DFT results

## Hf$_{2}$O$_{7}$Sc$_{2}$ (space group #12)
DFT-PBEsol results
average volume per atom: 14.3 Å³/atom

## NaO$_{2}$RbZn (space group #15)
SevenNet-0 (machine-learned potential) results
average volume per atom: 16.5 Å³/atom

## LaMoN$_{3}$ (space group #63)
SevenNet-l3i5 (machine-learned potential) results
average volume per atom: 15.5 Å³/atom

## Cs3RbPd2Te4 (space group C2)
vdW-DF-C09 results
average volume per atom: 36.1 Å³/atom

## AlCu$_{2}$Zr (space group #194)
MACE-MPA-0 (machine-learned potential) results
average volume per atom: 15.6 Å³/atom

## Li$_{3}$NbSe$_{2}$Te$_{2}$ (space group #35)
HISS results
average volume per atom: 33.8 Å³/atom

## pyrite-type GeN$_{2}$
PET-OMAD-S (machine-learned potential) results
average volume per atom: 8.6 Å³/atom

## NiPt5Cu4Ga2 (space group C2/m)
DFT (r2SCAN) results
average volume per atom: 13.4 Å³/atom

## wolframite-type magnesium molybdate, at a pressure of 2 GPa
SCAN+rVV10 results
average volume per atom: 10.6 Å³/atom
experimental value: MgMoO4 (C2/m) at ambient pressure: volume 13.23 Å³/atom (293 K, diffraction)

## dimanganese boride (space group #140)
DFT (LDA) results
average volume per atom: 8.3 Å³/atom
experimental value: volume 9.29 Å³/atom (diffraction)

## Au$_{2}$CuNb$_{3}$Zn$_{6}$ (space group #65), -1.2% [010] uniaxial strain
DFT (r2SCAN) results
average volume per atom: 15.3 Å³/atom

## BiNb$_{2}$O$_{8}$Sb (space group #82)
DFT-PBEsol results
average volume per atom: 12.9 Å³/atom

## Sc2AlN3 (space group I4/mmm), -1% biaxial strain in the (001) plane
MACE-MPA-0 (machine-learned potential) results
average volume per atom: 10.6 Å³/atom

## AuCu$_{2}$Nb$_{3}$Zn$_{6}$ (space group #65)
hybrid DFT (HSE06) results
average volume per atom: 15.0 Å³/atom

## Al$_{4}$AsS$_{3}$ (space group #139), +2.4% [001] uniaxial strain
TM results
average volume per atom: 17.1 Å³/atom

## CaGa$_{2}$NiPt (space group #119)
DFT-PBEsol results
average volume per atom: 17.1 Å³/atom

## IrSi$_{3}$Ti$_{2}$ (space group #123)
PET-OMat-S (machine-learned potential) results
average volume per atom: 14.2 Å³/atom

## BCuMgRh$_{2}$ (space group #123)
AM05 results
average volume per atom: 12.8 Å³/atom

## Ag$_{4}$CeLaY$_{6}$ (space group #139)
DFT-PBEsol results
average volume per atom: 25.5 Å³/atom

## In$_{2}$S$_{5}$Sn (space group #1)
DFT (r2SCAN) results
average volume per atom: 29.9 Å³/atom

## Mo$_{2}$Ru (space group #67)
GAM results
average volume per atom: 15.2 Å³/atom

## O$_{3}$SSi$_{2}$ (space group #5)
PET-OMAD-S (machine-learned potential) results
average volume per atom: 16.7 Å³/atom

## Ge$_{3}$Sc$_{2}$Se$_{2}$Te$_{4}$ (space group #160)
optPBE-vdW results
average volume per atom: 28.4 Å³/atom

## IrSi2 (space group Fm-3m)
PET-OMat-S (machine-learned potential) results
average volume per atom: 15.6 Å³/atom

## LiNiP (space group P4/nmm)
PET-OMat-S (machine-learned potential) results
average volume per atom: 13.5 Å³/atom

## Ra2Fe4AsP3 (space group Amm2)
PET-MAD-S 1.6 (machine-learned potential) results
average volume per atom: 19.5 Å³/atom

## BaMg$_{2}$S$_{2}$Se (space group #71), +3% [001] uniaxial strain
optB88-vdW results
average volume per atom: 25.3 Å³/atom

## As$_{3}$La$_{4}$Pt$_{4}$Sb (space group #44)
DFT (r2SCAN) results
average volume per atom: 23.3 Å³/atom

## O$_{3}$Sr$_{2}$Zn (space group #62)
r2SCAN+D3(BJ)-ATM results
average volume per atom: 14.4 Å³/atom

## CdMgSe$_{2}$ (space group #160), -1.2% [0001] uniaxial strain
DFT (r2SCAN) results
average volume per atom: 27.4 Å³/atom

## AuCa$_{2}$Ni$_{3}$ (space group #166)
PET-OMat-S (machine-learned potential) results
average volume per atom: 16.9 Å³/atom

## AsGa$_{2}$N (space group #160), at a pressure of 6 GPa
SCAN results
average volume per atom: 15.8 Å³/atom